Task: estimate the HISS result for SiS$_{2}$ (space group Pna2$_{1}$) (under biaxial strain of +0.75% in the (001) plane) (remark: without LO-TO splitting).
Answer: ω$_{max}$(Γ) 599 1/cm
Measurements on unstrained SiS2 (bulk chain structure of edge-sharing tetrahedra, Ibam) find a highest zone-centre phonon of 630 cm⁻¹ (Raman).

Task: estimate the PBEsol result for NbCu$_{2}$ (space group I4/mmm) (remark: without LO-TO splitting).
Answer: ω$_{max}$(Γ) 230 1/cm

Task: estimate the PBEsol result for HfGaAl (space group P4/nmm) (remark: without LO-TO splitting).
Answer: ω$_{max}$(Γ) 336 1/cm

Task: estimate the PBEsol result for InGa3As2Sb2 (space group Amm2) (at 8 GPa) (remark: without LO-TO splitting).
Answer: ω$_{max}$(Γ) 272 1/cm

Q: What does r2SCAN give for EuNi3 (space group R-3m) (remark: without LO-TO splitting)?
A: The ω$_{max}$(Γ) is 281 1/cm.

Task: estimate the vdW-DF2 result for TiPtTe4 (space group P-3m1) (remark: without LO-TO splitting).
Answer: ω$_{max}$(Γ) 215 1/cm

Q: What does r2SCAN give for cubic BaF$_{2}$ (under biaxial strain of +0.8% in the (110) plane) (remark: without LO-TO splitting)?
A: The ω$_{max}$(Γ) is 243 1/cm.
Experimentally, unstrained BaF2 (fluorite, Fm-3m) has a highest zone-centre phonon of 240.9 cm⁻¹ (single crystal, 300 K, Raman spectroscopy).

Q: What does rVV10 give for CdPbSSe (space group P$\bar{6}$m2) (in the MgPbSSe lattice) (remark: without LO-TO splitting)?
A: The ω$_{max}$(Γ) is 245 1/cm.

Q: What does HSE03 give for NbS (space group I4$_{1}$md) (remark: without LO-TO splitting)?
A: The ω$_{max}$(Γ) is 386 1/cm.

Q: What does PBEsol give for RbK3S2 (space group P-4m2) (on the lattice of CsK3S2) (remark: without LO-TO splitting)?
A: The ω$_{max}$(Γ) is 176 1/cm.

Q: What does N12 give for ZnIn$_{2}$SnN$_{4}$ (space group I$\bar{4}$) (remark: without LO-TO splitting)?
A: The ω$_{max}$(Γ) is 608 1/cm.

Task: estimate the GFN1-xTB (tight binding) result for Pd8Te (space group I4/mmm) (+2% uniaxial strain along [001]) (remark: without LO-TO splitting).
Answer: ω$_{max}$(Γ) 183 1/cm

Q: What does r²SCAN+D3(BJ) give for 2H-WSe$_{2}$ ([11$\bar{2}$0], [1$\bar{1}$00] shear strain component = +2.4%) (remark: without LO-TO splitting)?
A: The ω$_{max}$(Γ) is 311 1/cm.
Experiment gives unstrained WSe2 (P63/mmc) a highest zone-centre phonon of 310 cm⁻¹ (resonant Raman scattering).

Task: estimate the PBEsol result for TaIr$_{3}$ (space group P6$_{3}$/mmc) (remark: without LO-TO splitting).
Answer: ω$_{max}$(Γ) 213 1/cm

Q: What does PBEsol+D3(BJ) give for F (space group I4/m) (at 0.5 GPa) (remark: without LO-TO splitting)?
A: The ω$_{max}$(Γ) is 935 1/cm.

Task: estimate the PBEsol result for VW$_{2}$MoSi$_{8}$ (space group P4/mmm) (remark: without LO-TO splitting).
Answer: ω$_{max}$(Γ) 439 1/cm